We ran LAK on zinc-blende AlP (F-43m) (+3% uniaxial strain along [001]) and found that its calculated lowest direct bandgap is 4.127 eV. In the lab, unstrained AlP (F-43m) shows a smallest direct gap of 3.62 eV (experimental value from Madelung's handbook).
We ran MS2 on ordered InP0.25As0.75 (P-43m) (uniaxial [111] strain of +1.6%) (remark: doubtful: the gap is so narrow that the bands may be crossed or inverted) and found that its calculated lowest direct bandgap is 0.134 eV.
When gallium aluminum nitride (GaAl2N3) (P6_3mc) is calculated with HSE06@PBE, the calculated lowest direct bandgap is 4.747 eV. When GaAl2N3 (alloy, P63mc) is measured, the band gap is 4.87 eV (film, optical transmittance and reflectance).
We ran HSE03 on cubic Rb2S and found that its calculated lowest direct bandgap is 3.229 eV.
We ran HSE06@PBE on barium strontium tin oxide (BaSr2Sn3O9) (P4/mmm) (uniaxial [110] strain of +1.6%) and found that its calculated lowest direct bandgap is 3.393 eV.
We ran HSE06 on AlB3N4 (Pmm2) (under 2 GPa) and found that its calculated lowest direct bandgap is 4.163 eV.
When indium chromium oxide (In2CrO6) (P-31m) (uniaxial [0001] strain of -3%) is calculated with LDA, the calculated lowest direct bandgap is 0.610 eV.
We ran HSE06@PBE on SiCO4 (P2) (+4.5% biaxial strain in (001), no Poisson relaxation) and found that its calculated lowest direct bandgap is 7.995 eV.
When SiSe2 (C2) (under biaxial strain of +2% in the (001) plane) is calculated with HSE06@PBE, the calculated lowest direct bandgap is 2.396 eV.
We ran LDA on GaIn3TeSe3 (Cm) (+2% strain along [001], no Poisson relaxation) (remark: doubtful: the gap is so narrow that the bands may be crossed or inverted) and found that its calculated lowest direct bandgap is 0.081 eV.
We ran HSE06@PBE on K3TaO8 (I-42m) and found that its calculated lowest direct bandgap is 5.676 eV.
When Ga4In4P5As3 (Cm) (uniaxial [010] strain of +0.8%) is calculated with MS2, the calculated lowest direct bandgap is 0.659 eV.
We ran PBE on gallium aluminum arsenide (Ga2AlAs3) (Imm2) (under biaxial strain of -0.8% in the (001) plane) and found that its calculated lowest direct bandgap is 0.913 eV.
When rock-salt SrS (Fm-3m) (+3% strain along [001], no Poisson relaxation) is calculated with r2SCAN, the calculated lowest direct bandgap is 3.417 eV. Measurements on unstrained SrS (NaCl structure, Fm-3m) find a smallest direct gap of 4.83 eV (2 K, at X).
We ran LAK on ordered AlAs0.5Sb0.5 (R3m) (under biaxial strain of +2.4% in the (10-10) plane) and found that its calculated lowest direct bandgap is 0.709 eV.
When rock-salt PbTe (uniaxial [001] strain of -2%) is calculated with GW (G0W0 from PBE), the calculated lowest direct bandgap is 1.108 eV. Measurements on unstrained PbTe (rocksalt, Fm-3m) find a smallest direct gap of 0.32 eV (300 K, direct).
We ran PBEsol0 on 4H-Ge (+3% biaxial strain in (10-10), no Poisson relaxation) and found that its calculated lowest direct bandgap is 0.809 eV.
When barium lanthanum niobium oxide (Ba2LaNbO6) (C2/m) (+1.5% biaxial strain in (010), no Poisson relaxation) is calculated with LAK, the calculated lowest direct bandgap is 3.749 eV.
When silver copper chloride (AgCuCl2) (R-3m) is calculated with LAK, the calculated lowest direct bandgap is 0.950 eV.
When spinel Sc2ZnO4 (+2% biaxial strain in (001), no Poisson relaxation) is calculated with rev-vdW-DF2, the calculated lowest direct bandgap is 2.947 eV.
When SbSBr (Pnma) is calculated with LDA, the calculated lowest direct bandgap is 1.679 eV. Experiment gives SbSBr (Pnma) an optical gap of 2.2 eV (approximate, light absorption).
When magnesium zinc oxide (MgZn5O6) (P3m1) (under biaxial strain of +2% in the (0001) plane) is calculated with PBE, the calculated lowest direct bandgap is 0.971 eV.
We ran r2SCAN on ordered Si0.5Ge0.5 (I-4m2) (uniaxial [110] strain of +3%) and found that its calculated lowest direct bandgap is 0.571 eV.
We ran r2SCAN on HfTiZr2O8 (P-1) (+3% biaxial strain in the (001) plane, other dimensions held) and found that its calculated lowest direct bandgap is 2.757 eV.
We ran HSE06 on ordered SnS0.5Se0.5 (Pmn2_1) and found that its calculated lowest direct bandgap is 1.405 eV.
We ran PBE+D3(BJ) on WSSe (P-3m1) (uniaxial [1-100] strain of -1.2%) and found that its calculated lowest direct bandgap is 1.780 eV. Experiment gives WSSe (alloy, P63/mmc) an optical gap of 1.77 eV (1 layer, micro-photoluminescence peak).
We ran HSE06@PBE on hafnium oxide (HfO2) (Pca2_1) and found that its calculated lowest direct bandgap is 6.544 eV. Measurements on HfO2 (phase not stated) find a smallest direct gap of 5.9 eV.
When ordered WS1.5Se0.5 (Pmc2_1) is calculated with HSE06, the calculated lowest direct bandgap is 1.883 eV.
When rubidium gold oxide (RbAuO2) (Cmcm) (under biaxial strain of +0.8% in the (001) plane) is calculated with PBEsol, the calculated lowest direct bandgap is 1.966 eV.
We ran PBEsol on indium phosphide (InP) (uniaxial [111] strain of -2%) and found that its calculated lowest direct bandgap is 0.506 eV. Measurements on unstrained InP (F-43m) find a band gap of 1.35 eV (300 K).
When 33R-SiC is calculated with HSE06, the calculated lowest direct bandgap is 4.170 eV. Experiment gives SiC (cubic, F-43m) a smallest direct gap of 6.0 eV (300 K).
When orthorhombic SiP2 (Pbam) (+4.5% [010]/[001] shear strain) is calculated with HSE06@PBE, the calculated lowest direct bandgap is 1.837 eV. Measurements on unstrained SiP2 (Pbam) find an optical gap of 1.89 eV (300 K, optical absorption).